Simulation summary

- TiSeO in P3₁: DFT-PBEsol volume 23.3 Å3/atom
- Co4PtNi4 in I4/mmm: DFT (r2SCAN) net magnetization 1.18 μB per atom
- AgGaS2 in R-3m: hybrid DFT (HSE06) calculated smallest direct gap 0.913 eV; vs measured: AgGaS2 (I-42d): band gap = 2.6 eV
- V₃Mn₂ReCo₃Pt₃ in P1̄: DFT (LDA) calculated energy band gap 0.00 eV
- Sn₇Si₂C₃ in P3m1: hybrid DFT (HSE06) (remark: doubtful: it includes the strain energy of another functional's geometry) enthalpy of formation 0.60 eV per atom
- MgPdGa in I4mm: PET-OMat-S (machine-learned potential) lowest zone-center optical phonon frequency (negative if imaginary) 134.6 cm^-1
- MnFe4Pt3Co4 in Pmmm: PBEsol+DMFT calculated energy band gap 0.00 eV
- Mn₃CuAl₄ in Pmmm: MS-B86bl average DOS within approximately ±0.2 eV of the Fermi level 0.597 states/eV per atom, spin polarization P close to the Fermi level -42.09 %, maximum local spin moment 2.314 μ_B
- PbSn₂HgTe₄ in Cmmm: PET-MAD-S 1.6 (machine-learned potential) (remark: without LO-TO splitting) highest phonon wavenumber at q = 0 (without LO–TO splitting) 114 cm^-1
- AlAsO₄ (aluminum arsenate) in C222₁, on the lattice of GaAsO4: SevenNet-l3i5+D3(BJ) (machine-learned potential) bulk modulus B0 17 GPa; vs measured: unstrained AlAsO4 (low-quartz type, P3121): bulk modulus = 36 GPa (single crystal, single-crystal X-ray diffraction in diamond-anvil cell)
- Cs₂LaInI₆ in P4/mmm: hybrid DFT (HSE06) calculated energy band gap 0.00 eV
- RbLiAg₂Se₂ in C2/m: DFT-PBEsol electron effective mass 0.39 m₀
- In₅Br₄I in C2/m: DD-PBE0 calculated smallest direct gap 1.927 eV
- AgCdGaTe2Se in Cc, -1.5% biaxial strain in the (100) plane: PBEsol0 calculated energy band gap 1.56 eV
- KYCoCl₆ in P312: DFT-PBEsol enthalpy of formation -1.66 eV per atom
- TaRu₄Au in F4̄3m: PBEsol+DMFT max. long-lived d moment (PM state) 0.247 μ_B, maximum instantaneous local moment of a d shell 1.576 μ_B, QP mass enhancement 1.271